Calculated properties

Crystal; Symmetry; Functional; Volume [Å³/atom]; lab value
trigonal AlCrSbO6; #163; PBE; 10.1; -
GdMo2BeB5; P63/mmc; r²SCAN; 9.9; -
tetragonal RbNaIn2Te4; #97; r2SCAN+rVV10; 33.6; -
SrAlON; I212121; r2SCAN+rVV10; 13.8; -
rhombohedral Rb2TlSbI6; #146; r²SCAN; 48.6; -
monoclinic boron phosphate; #13; r²SCAN; 9.7; BPO4 (P3121): volume 9.48 Å³/atom (diffraction)
SrZr(BO3)2; R-3; PBE; 12.6; -
tetragonal CsCrH2; #122; r2SCAN+rVV10; 19.0; -